crystal & space group & case & method & remark & result & experiment \\
\hline
PtSn$_2$ZrSe$_8$ & C2 & two-dimensional crystal, 2-layer slab & r2SCAN meta-GGA & - & calculated minimum direct band gap 1.130 eV & - \\
NiAs-type NbS & P63/mmc & N substituting for S, 1 in 18 & GFN1-xTB (tight binding) & - & N(E) within ~0.4 eV of E$_F$ 1.657 states/eV per atom & - \\
Sn3PtS4Se4 & P3m1 & neutral Sn-on-Se antisite (site 4 of 4), 48-atom cell, from the pure elements & HSE06 hybrid DFT & doubtful: it includes the strain energy of another functional's geometry & defect formation enthalpy ΔH$_f$ 1.72 eV & - \\
RuV$_2$Ti & F-43m & - & PET-OMAD-S (machine-learned potential) & - & polycrystalline shear modulus in the Voigt-Reuss-Hill approximation 51.39 GPa; VRH-averaged elastic modulus E 141.8 GPa; elastic constant C$_{11}$ 309.5 GPa; elastic constant C$_{12}$ 138.2 GPa; elastic constant C$_{44}$ 36.04 GPa; polycrystalline Poisson's ratio ν (Hill average) 0.379 & - \\
FeVTa$_2$ & Fm-3m & (110) slab, t$_{film}$ = 8.7 Å & HSE06 hybrid DFT & - & calculated energy gap 0.00 eV & - \\
Ge$_2$N$_2$O & Cmc2$_1$ & Pt at the Ge position (Pt$_{\mathrm{Ge}}$), 1-in-12 replacement & r2SCAN meta-GGA & - & calculated largest spacing between adjacent energy levels near the Fermi level 0.990 eV; calculated energy gap between occupied and unoccupied states 0.732 eV & - \\
GaIn$_2$PAs$_2$ & Pm & S at the As position (S$_{\mathrm{As}}$) (site 4 of 4), 1-in-8 replacement & HSE06 hybrid DFT & - & calculated largest spacing between adjacent energy levels near the Fermi level 0.553 eV; calculated energy gap between occupied and unoccupied states 0.000 eV & - \\
PdScY & P-62m & (10-10) slab, t$_{film}$ = 18.3 Å & LDA (VWN) & - & calculated energy gap 0.00 eV & - \\
GaBa$_4$ & I4/m & (101) slab, t$_{film}$ = 11.6 Å & r2SCAN meta-GGA & - & work function 2.29 eV & - \\
OsCoV$_2$ & P4/mmm & - & r2SCAN meta-GGA & - & calculated energy gap 0.00 eV & - \\
Ru$_5$Hf$_4$Y & P4/mmm & (101) slab, t$_{film}$ = 12.7 Å & HISS & - & N(E) within ~0.2 eV of E$_F$ 0.206 states/eV per atom & - \\
IrBa$_3$NaO$_6$ & R-3c & - & r2SCAN meta-GGA & - & cell parameter a 10.15 Å; cell parameter along the c axis 11.87 Å & a = 10.128, c = 11.905 Å (single crystal, single-crystal X-ray diffraction) \\